Simulation summary

A two-dimensional structure of copper nickel oxide (CuNiO4) was studied in PBEsol, where its average nearest-neighbour interatomic distance equals 1.852 Å, its vertical height h between the lowest and highest atoms equals 1.945 Å, its lattice constant a equals 2.804 Å, its lattice constant b equals 4.971 Å and its mean distance between the copper site and the 6 closest atoms equals 1.928 Å.
Within PBEsol, α-quartz SiO2 (-2.4% isotropic strain within the (0001) plane) (remark: doubtful) is found to have a directionally averaged hole effective mass (harmonic mean) of 3.414 m0.
Within r2SCAN, TaNb2AsO10 (#6) is found to have a ΔHf of -2.4 eV/atom.
In3AsSb2 (#156) was studied in PBEsol, where its lattice constant a equals 4.511 Å, its cell length c equals 11.05 Å, its mass per unit volume equals 5.649 g/cm^3 and its average nearest-neighbour interatomic distance equals 2.728 Å.
Within PBE+D3(BJ), ordered GaTe0.25Se0.75 (#156) ((0001) plane strained biaxially by -3%, remaining dimensions unchanged) (remark: without LO-TO splitting) is found to have a maximum zone-center phonon frequency (no LO-TO splitting) of 309 cm^-1.
Within PET-MAD-S 1.6+D3(BJ) (machine-learned potential), CsCl-type RbI (Pm-3m) (-2% biaxial strain in the (001) plane) is found to have an energy relative to the unstrained structure of 4.179 meV atom⁻¹ and a mean in-plane stress (negative in compression) of -0.813 GPa.
Sr3Ge2As4 (#14) (-1% isotropic strain within the (001) plane) was studied in PBEsol, where its longest Sr–X distance (X = first-shell neighbor) equals 3.620 Å and its out-of-plane strain ε⊥ for the (001) orientation equals 0.824 %.
Within r2SCAN, lithium rhodium cobalt oxide (LiRh3Co2O8) (#160) is found to have a net magnetic moment μ of 0.3 μ_B/atom.
ordered BeZnSe0.5S0.5Te (#156) was studied in GLLB-SC (remark: doubtful), where its conduction-band effective mass equals 0.59 m0.
Within GFN1-xTB (tight binding), rock-salt BN is found to have a total energy per atom referenced to the wurtzite (B4) structure of 1788 meV atom⁻¹.
lanthanum aluminum oxide (La3AlO6) (#155) was studied in SevenNet-l3i5 (machine-learned potential), where its lowest zone-center optical phonon frequency (negative if imaginary) equals 82.85 cm^-1.
InB7N8 (#187) was studied in LDA (remark: doubtful: it includes the strain energy of another functional's geometry), where its ΔHf equals -0.3 eV/atom.
Within PBE, silver nickel germanide (Ag2NiGe) (#156) (external pressure of 5 GPa) (remark: doubtful: the k-mesh, or the interpolation on it, may be too coarse) is found to have a mean density of states in a window of roughly ±0.2 eV centred on EF of 0.342 states/eV per atom and an average vF of 5.928 10⁵ m/s.
Within LDA, cobalt nickel germanide (Co2NiGe6) (#164) (lattice parameters set to Co2NiSi6 values) is found to have a calculated energy band gap of 0.0 eV.
Within PBEsol, ordered Cd0.5Zn0.5WO4 (#3) (-1.5% isotropic strain within the (100) plane) is found to have a conduction-band effective mass of 1.82 m0.
Sr3ZnHF7 (#38) was studied in PBE (remark: doubtful: it includes the strain energy of another functional's geometry), where its ΔHf equals -3.1 eV/atom.
K2LiFeF6 (P-3m1) was studied in PBE+U, where its average volume per atom equals 15 A^3/atom.
MoSTe (#160) (external pressure of 1 GPa) was studied in PBE+D2, where its average volume per atom equals 21 A^3/atom.
Within PBE, willemite-II Si3N4 (external pressure of 1.5 GPa) is found to have an average volume per atom of 10 A^3/atom. Measurements on Si3N4 (P63/m) at ambient pressure find a volume of 10.39 Å³/atom (200 K, diffraction).
Within MACE-MPA-0 (machine-learned potential), the Fe-Rh-Co compound Fe4RhCo3 (#123) (external pressure of 3 GPa) is found to have an average volume per atom of 12 A^3/atom.
Within PBE, VTi2GeSi5 (#107) (lattice parameters set to VW2GeSi5 values) is found to have an average nearest-neighbour interatomic distance of 2.588 Å and a mean distance between the titanium site and the 10 closest atoms of 2.652 Å.
Within PBE, YGaAl2N4 (P3m1) (on the lattice of ScGaAl2N4) is found to have a conduction-band effective mass of 0.25 m0.
Within PBEsol, hafnium chromium carbide (HfCrC2) (#123) (remark: not the ground state) is found to have a bulk modulus B0 of 247 GPa.
Within EAM (force field), W2CuAl5 (P4/mmm) (+1.6% biaxial strain in the (110) plane) is found to have an average volume per atom of 16 A^3/atom.
Within r2SCAN, CdZnGe4O10 (Amm2) is found to have an average volume per atom of 11 A^3/atom.
Within MACE-MPA-0 (machine-learned potential), ordered Sn0.25Ge0.5625Si0.1875 (#8) is found to have a lowest zone-center optical phonon frequency (negative if imaginary) of 43.74 cm^-1.
Within GFN1-xTB (tight binding), ordered Si0.5Ge0.4Sn0.1 (#160) ((0001) plane strained biaxially by +1.6%, remaining dimensions unchanged) (remark: doubtful: the gap is so narrow that the bands may be crossed or inverted) is found to have a calculated minimum direct band gap of 0.054 eV.
Within LDA, ordered In0.5Ga0.5Se0.75Te0.25 (#156) (remark: doubtful: the gap is so narrow that the bands may be crossed or inverted) is found to have a calculated minimum direct band gap of 0.065 eV.
lithium tantalum fluoride (LiTaF3) (#148) was studied in LDA+U (remark: doubtful), where its conduction-band effective mass equals 0.22 m0.
Within PET-MAD-S 1.6 (machine-learned potential), the Ti-Rh compound Ti2Rh (#140) is found to have a ΔHf of -0.5 eV/atom.
Ga2Al3 (C2/m) was studied in PBE, where its lattice constant a equals 9.496 Å, its lattice constant b equals 2.945 Å, its cell length c equals 7.135 Å, its mass per unit volume equals 4.247 g/cm^3, its average nearest-neighbour interatomic distance equals 2.859 Å and its angle β between the conventional lattice vectors a and c equals 120.3 °.
C3Si (P3m1) was studied in PBE, where its calculated minimum direct band gap equals 3.475 eV.